Calculated properties

Task: estimate the DFT (PBEsol) result for Al$_2$SnGeO$_6$ [R3].
Answer: calculated smallest direct gap 1.907 eV

Q: What does HSEsol give for Ga$_3$AlSc$_2$N$_6$ [Cm] (1.5 GPa)?
A: The calculated smallest direct gap is 3.131 eV.

Q: What does DFT (PBEsol) give for a two-dimensional (2D) nanosheet of tin selenide (both in-plane lattice constants changed by +1.5%)?
A: The calculated smallest direct gap is 0.836 eV.

Q: What does hybrid DFT (HSE06) give for a two-dimensional (2D) nanosheet of PtHfSSe$_3$?
A: The calculated smallest direct gap is 1.487 eV.

Q: What does GW (G₀W₀@LDA) give for rhombohedral cesium germanium chloride [R3m]?
A: The calculated smallest direct gap is 3.703 eV.

Q: What does GFN1-xTB (tight binding) give for GeSi$_3$C$_4$ [P3m1]?
A: The calculated smallest direct gap is 3.427 eV.

Q: What does HSEsol give for bismuth orthoborate [Pnma] (3 GPa)?
A: The calculated smallest direct gap is 4.089 eV.

Task: estimate the DFT (r2SCAN) result for a sheet of PbSnCl4.
Answer: calculated smallest direct gap 3.256 eV

Experiment gives Ge2SSe (alloy, Pnma) a smallest direct gap of 1.38 eV (polarised absorption and photoreflectance).
Task: estimate the GLLB-SC result for Ge2SSe [Pmn21].
Answer: calculated smallest direct gap 1.723 eV

As measured, Al0.5In0.5N (alloy, wurtzite, P63mc) has an optical gap of 2.56 eV (film, sputtered on sapphire, degenerate n-type 10^20-10^21 cm-3, Burstein-Moss shifted).
Q: What does GW (G₀W₀@PBE) give for AlInN$_2$ [P3m1]?
A: The calculated smallest direct gap is 1.895 eV.

Task: estimate the WC result for TiGe [F$\bar{4}$3m].
Answer: calculated smallest direct gap 0.153 eV

Q: What does HSE06@PBE give for a two-dimensional (2D) nanosheet of InBiS$_3$?
A: The calculated smallest direct gap is 2.611 eV.

Q: What does HSE06@PBE give for K2TaNbO6 [P4/mmm] (+1% biaxial strain in the (110) plane, other dimensions held)?
A: The calculated smallest direct gap is 3.793 eV.

As measured, Ga0.75Al0.25As (alloy, F-43m) has a band gap of 1.81 eV (film, 300 K, direct, reflectivity).
Task: estimate the HSE06@PBE result for AlGa$_3$As$_4$ [Pm] (+2% biaxial (001) strain at constant perpendicular cell length).
Answer: calculated smallest direct gap 1.175 eV

Measurements on unstrained SiC (3C, F-43m) find a smallest direct gap of 6.0 eV (298 K).
Task: estimate the optB88-vdW result for 10H-SiC [P3m1] (-1.2% uniaxial strain along [0001]).
Answer: calculated smallest direct gap 3.279 eV

Task: estimate the hybrid DFT (HSE06) result for SnHfS$_4$ [P$\bar{3}$m1].
Answer: calculated smallest direct gap 2.455 eV

Task: estimate the DFT (PBE) result for Ti$_2$PbCaO$_6$ [P4/mmm].
Answer: calculated smallest direct gap 2.095 eV

Task: estimate the PBE0@PBE result for Ga$_8$P$_5$As$_3$ [Pm].
Answer: calculated smallest direct gap 2.299 eV

In the lab, AgSe2NbO7 (Cmcm) shows a band gap of 3.12 eV (powder, 295 K, diffuse reflectance).
Q: What does hybrid DFT (HSE06) give for AgSe$_2$NbO$_7$ [Cmcm]?
A: The calculated smallest direct gap is 2.780 eV.

Task: estimate the DFT (PBE) result for AlIn$_2$YN$_4$ [I$\bar{4}$m2] (using the YSc$_2$AlN$_4$ cell parameters).
Answer: calculated smallest direct gap 0.439 eV

Q: What does HSEsol give for a two-dimensional (2D) nanosheet of hafnium nitride iodide?
A: The calculated smallest direct gap is 2.942 eV.

Task: estimate the DFT (PBEsol) result for a two-dimensional (2D) nanosheet of ScInTe$_3$.
Answer: calculated smallest direct gap 1.105 eV

Q: What does HSE06@PBE give for a two-dimensional (2D) nanosheet of SnSSe (in-plane uniaxial ε = +2.25%, ⊥ shortest lattice translation, other dimensions kept constant)?
A: The calculated smallest direct gap is 1.636 eV.

Task: estimate the GW (G₀W₀@PBE) result for HZO [P$\bar{4}$m2].
Answer: calculated smallest direct gap 5.930 eV